{"formula": "GaBrF", "sg": "P-1", "xc": "rev-vdW-DF2", "calculated density [g/cc]": 4.305, "mean nearest-neighbour (NN) spacing [Å]": 2.100, "length of lattice vector a [Å]": 3.707, "b-axis lattice constant [Å]": 4.901, "c [Å]": 7.765, "mean radius of the first coordination shell around the gallium site [Å]": 1.889}
{"formula": "V3TaO8", "sg": "R-3, rhombohedral", "case": "at the lattice parameters of TaIr3O8", "xc": "DFT-r2SCAN", "bulk modulus [GPa]": 218}
{"formula": "Al2Cu4Ir", "sg": "R-3m, rhombohedral", "xc": "SevenNet-0 (machine-learned potential)", "remark": "without LO-TO splitting", "maximum zone-center phonon frequency (no LO-TO splitting) [cm-1]": 373}
{"formula": "Mo7W5", "sg": "P2/m, monoclinic", "case": "biaxial ε∥ = -2%, (001) plane", "xc": "DFT-PBEsol", "remark": "doubtful", "near-Fermi-level density of states (DOS, window half-width ≈ 0.4 eV) [states/eV per atom]": 0.556}
{"formula": "ordered WReS3.5Te0.5", "sg": "Pm, monoclinic", "xc": "r2SCAN+D3(BJ)", "near-Fermi-level density of states (DOS, window half-width ≈ 0.4 eV) [states/eV per atom]": 0.444, "Hill-averaged shear modulus GH [GPa]": 32.77, "VRH Young's modulus [GPa]": 80.27, "Voigt-Reuss-Hill Poisson ratio ν_VRH": 0.225}
{"formula": "Al4CdSb4Se", "sg": "R3m, rhombohedral", "case": "+2.4% strain along the [11-20] axis, no transverse cell relaxation", "xc": "DFT (LDA)", "CBM effective mass [m0]": 0.08}
{"formula": "C2ZnN2", "sg": "I-42d, tetragonal", "xc": "RS-DDH", "calculated E_gap [eV]": 9.9}
{"formula": "Y2SO6", "sg": "I-42m, tetragonal", "xc": "DFT-PBEsol", "V/N [A^3/atom]": 12}
{"formula": "Ag2BeSiTe3S", "sg": "P1, triclinic", "xc": "DFT (LDA)", "V/N [A^3/atom]": 24}
{"formula": "Cu5NiIr2", "sg": "C2/m, monoclinic", "xc": "PET-OMat-S (machine-learned potential)", "remark": "without LO-TO splitting", "maximum zone-center phonon frequency (no LO-TO splitting) [cm-1]": 253}
{"formula": "rutile tin dioxide", "expt.": "volume 11.92 Å³/atom (diffraction)", "xc": "DFT-PBEsol", "V/N [A^3/atom]": 12}
{"formula": "AuPtCa2", "sg": "Amm2, orthorhombic", "xc": "DFT-PBEsol", "lowest optical phonon frequency at Γ (imaginary shown as negative) [cm-1]": 67.35}
{"formula": "Sn3SeTe2", "sg": "P-3m1", "xc": "DFT-PBEsol", "V/N [A^3/atom]": 29}
{"formula": "ordered Ga1.5Al0.5NAs", "sg": "Pm, monoclinic", "case": "biaxial ε∥ = -1%, (001) plane", "xc": "PET-OMat-S (machine-learned potential)", "strain energy per atom [meV per atom]": 1.947, "mean in-plane stress σ∥ (positive = tensile) [GPa]": -1.857}
{"formula": "hexagonal InNi3", "case": "8 GPa", "expt.": "InNi3 (Ni3Sn type, P63/mmc) at ambient pressure: a = 5.32, c = 4.24 Å", "xc": "DFT-r2SCAN", "length of lattice vector a [Å]": 5.207, "c [Å]": 4.135, "calculated density [g/cc]": 9.950, "mean nearest-neighbour (NN) spacing [Å]": 2.490, "shortest Ni–neighbor distance in the first coordination shell [Å]": 2.452, "longest Ni–neighbour distance in the first coordination sphere [Å]": 2.755}
{"formula": "anti-ThCr2Si2-type BiEr2O2", "sg": "I4/mmm, tetragonal", "case": "2.5 GPa", "xc": "OFR2", "near-Fermi-level density of states (DOS, window half-width ≈ 0.2 eV) [states/eV per atom]": 2.017, "spin polarisation near the Fermi level [%]": -94.08, "largest local magnetic moment (spin contribution) [Bohr magnetons]": 2.718}